First-principles data

CrPt$_{5}$P (P4/mmm) (120° spiral spin structure) was studied in DFT (PBEsol), where its net magnetic moment μ equals 0.00 μB per atom.

Within HSE06+D3(BJ), HfVPb$_{3}$S$_{10}$ (P3m1) (at the lattice parameters of HfVSn$_{3}$S$_{10}$) is found to have a net magnetic moment μ of 0.07 μB per atom.

Fe$_{3}$CoPt$_{2}$Ni$_{2}$ (Pmmm) (uniaxial strain ε = -0.75% along [100]) was studied in DFT (PBEsol), where its net magnetic moment μ equals 1.48 μB per atom.

FeS (P-6m2) (at 3 GPa) was studied in HSE06 hybrid DFT (remark: not the ground state), where its net magnetic moment μ equals 1.90 μB per atom.

Within DFT (PBEsol), FeCo$_{2}$Pb (Fm$\bar{3}$m) (at the lattice parameters of FeCo$_{2}$Ga) is found to have a net magnetic moment μ of 1.20 μB per atom.

Within rev-vdW-DF2, 1T-chromium ditelluride is found to have a net magnetic moment μ of 0.80 μB per atom. As measured, it has a saturation moment per atom of 0.7 μB (magnetisation).

YMnFeSi$_{2}$ (C2) was studied in optPBE-vdW, where its net magnetic moment μ equals 0.48 μB per atom.

Within optB86b-vdW, Rh2Si2U (I4/mmm, no. 139) (biaxial ε∥ = +2.4%, (110) plane) is found to have a net magnetic moment μ of 0.00 μB per atom.

Within r2SCAN meta-GGA, Y$_{2}$Co$_{5}$P$_{2}$ (P4/mmm) ((001)-plane biaxial strain: +3%, cell clamped out of plane) (remark: doubtful) is found to have a net magnetic moment μ of 0.28 μB per atom.

Within HSE06 hybrid DFT, NiB$_{2}$O$_{4}$ (nickel(II) metaborate) (C2/c) (up-up-down-down magnetic structure) is found to have a net magnetic moment μ of 0.00 μB per atom.

TaFe7 (Fm-3m) (on the lattice of TaPd7) was studied in PBEsol+SOC, where its net magnetic moment μ equals 2.08 μB per atom.

CuPbF$_{6}$ (R$\bar{3}$) was studied in r2SCAN meta-GGA, where its net magnetic moment μ equals 0.12 μB per atom.

Within r2SCAN meta-GGA, Mn$_{3}$Pt$_{2}$Fe$_{3}$ (R$\bar{3}$m) (remark: not the ground state) is found to have a net magnetic moment μ of 2.68 μB per atom.

CoPdAu$_{2}$In (P3m1) (uniaxial strain ε = -1% along [0001]) was studied in DFT (PBEsol), where its net magnetic moment μ equals 0.00 μB per atom.

L10 NiMn (P4/mmm) (at the lattice parameters of RuMn) was studied in DFT (PBEsol), where its net magnetic moment μ equals 0.00 μB per atom.

BaCaMnO$_{4}$ (I4mm) was studied in r2SCAN+rVV10, where its net magnetic moment μ equals 0.00 μB per atom.

Ni$_{2}$Ti$_{3}$Cu$_{3}$Al$_{2}$ (Pm) was studied in r2SCAN meta-GGA, where its net magnetic moment μ equals 0.17 μB per atom.

Within HSE06 hybrid DFT, Mn$_{2}$Fe$_{5}$Co (P4mm) is found to have a net magnetic moment μ of 2.63 μB per atom.

NiIn$_{2}$SnO$_{6}$ (R3) was studied in DFT (PBEsol), where its net magnetic moment μ equals 0.20 μB per atom.

Mn$_{2}$Ga$_{2}$Se$_{5}$ (P$\bar{3}$m1) was studied in BEEF-vdW (remark: not the ground state), where its net magnetic moment μ equals 1.09 μB per atom.

Within DFT-LDA, RuCo$_{2}$AlC (P4/mmm) (remark: doubtful: the smearing may have much effect on the result) is found to have a net magnetic moment μ of 0.00 μB per atom.

Within PBEsol+SOC, Mn2RuGa (P4/mmm) (at 8 GPa) is found to have a net magnetic moment μ of 0.00 μB per atom. When Mn2RuGa (C1b, F-43m) is measured, the saturation moment per atom is 0.1 μB (cubic film).

NbCo$_{4}$Ti$_{5}$ (P4/mmm) was studied in DFT (PBEsol) (remark: doubtful), where its net magnetic moment μ equals 0.06 μB per atom.

SrMnSi (P4/nmm) was studied in HSE06 hybrid DFT, where its net magnetic moment μ equals 1.14 μB per atom.